At the r2SCAN+SOC level, a neutral Ge vacancy in CaCdZn4Ge2 (space group R-3m) (32-atom cell) shows a density of states within about 0.4 eV of the Fermi level of 0.304 states/eV per atom. At the revTPSS level, boron at the silicon position (BSi) (site 2 of 2) in ordered Ge₀.₅Si₂.₅N₄ (space group I4̄) (1 in 10) shows a net spin moment of the cell of 1 μB and a largest spin moment on one atom of 0.072 μB. According to GGA-PBEsol, a (101̄0) slab of 2H-SiC (13.4 Å film, hydrogen-capped) has an electron affinity of 2.42 eV. At the GGA-PBE level, a (110) slab of MgLaHg₂ (space group Fm3̄m) (7.9 Å film) shows a computed band gap of 0.00 eV. At the PET-OMAD-S (machine-learned potential) level, the (100) surface of SrI2 (space group Pnma) (18.9 Å film) shows a surface energy of 0.08 J/m2. At the r2SCAN+rVV10 level, ZrTiN₂O (space group Cc) shows a hole mass (harmonic mean over directions) of 1.785 m_e. According to SevenNet-l3i5 (machine-learned potential), a neutral nitrogen vacancy (VN) (next to 6 In) in NbIn₃N₄ (space group Pm3̄m) (32-atom cell, from the pure elements) has a formation energy of -0.89 eV. According to r²SCAN, a (100) slab of Hf₄N₃ (space group I4/mmm) (9.0 Å film) has a work function of 2.82 eV. At the r2SCAN+D3(BJ)-ATM level, a (112̄0) slab of ordered Sc₀.₅In₀.₅N (space group P3m1) (5.3 Å film) shows an electron affinity of 3.35 eV. At the PET-MAD-S 1.6 (machine-learned potential) level, a neutral nitrogen vacancy (VN) (site 5 of 5) in Hf₂Zr₄CN₅ (space group P3m1) (36-atom cell, from the pure elements) shows a formation energy of 2.92 eV. At the PET-MAD-S 1.6 (machine-learned potential) level, ordered Hf₀.₈Ti₀.₂N (space group I4/mmm) shows a shear modulus (Hill average) of 131.5 GPa, a Young's modulus (Hill average) of 331.4 GPa, an elastic constant C11 of 402.5 GPa, an elastic constant C12 of 206.4 GPa, an elastic constant C13 of 96.75 GPa and an elastic constant C33 of 469.1 GPa. At the GGA-PBEsol level, a neutral interstitial hydrogen atom (Hᵢ) in ScAlO₃ (space group R3c) (70-atom cell, from the pure elements) shows a formation energy of 3.13 eV. At the GGA-PBEsol level, a (001) slab of trirutile MgTa₂O₆ (18.4 Å film) shows an electron affinity of 4.81 eV. Measurements on CdSe (P63mc) find an ionisation energy of 6.6 eV (photoemission threshold). At the BLYP+D3(BJ) level, the (11-20) surface of wurtzite CdSe (space group P63mc) (8.6 Å film) shows an ionization energy of 5.73 eV. According to EAM (force field), a (010) slab of CoFe (space group Cmmm) (12.0 Å film) has a surface energy of 1.77 J/m2. According to GGA-PBE, chromium at the tungsten position (CrW) in TaWS₃Te (space group P3m1) (1 in 4) (remark: doubtful) has a density of states within about 0.4 eV of the Fermi level of 0.386 states/eV per atom. At the SevenNet-0 (machine-learned potential) level, a (110) slab of CoNiGeSi (space group Pmm2) (6.7 Å film) (remark: doubtful: the cell's symmetry or starting geometry may have kept it from a lower structure) shows a surface energy of 0.85 J/m2. At the GGA-PBEsol level, carbon at the nitrogen position (CN) (site 2 of 2) in TaNbN (space group Cm) (16.7% C) (remark: doubtful: the average over energy may be far from the value at the Fermi level itself, and can even change the other way) shows a density of states within about 0.4 eV of the Fermi level of 0.356 states/eV per atom. At the GGA-PBE level, a neutral Ge-on-Pb antisite (next to 2 Ge and 2 Pb) in GePb2 (space group I-4m2) (30-atom cell, Pb-rich) shows a formation energy of -0.90 eV. At the PBE+D3(BJ) level, zinc at the gallium position (ZnGa) (site 7 of 8) in ordered GaSe₀.₆₂₅S₀.₃₇₅ (space group P3m1) (1 in 24) (remark: doubtful) shows a net spin moment of the cell of 0.122 μB and a largest spin moment on one atom of 0.013 μB. According to DFT-LDA, a (100) slab of GaAl₂N₂As (space group I4̄m2) (5.1 Å film) has a density of states within about 0.2 eV of the Fermi level of 0.154 states/eV per atom. According to DFT-LDA, zinc at the indium position (ZnIn) in ordered In₀.₂₅Ga₀.₇₅Te (space group P3m1) (1 in 4) (remark: doubtful: it includes the strain energy of another functional's geometry) has a substitution energy of 0.37 eV. According to HSE06@PBE, a (112̄0) slab of Ga₂AlP₃ (space group P3m1) (5.8 Å film) has a computed smallest direct gap of 1.406 eV. In experiments on LaAu2Si2 (I4/mmm), a = 4.337, c = 10.18 Å (ThCr2Si2 type, X-ray powder diffraction). At the GGA-PBE level, LaAu₂Si₂ (space group I4/mmm) shows a lattice constant a of 4.390 Å and a lattice constant c of 10.29 Å.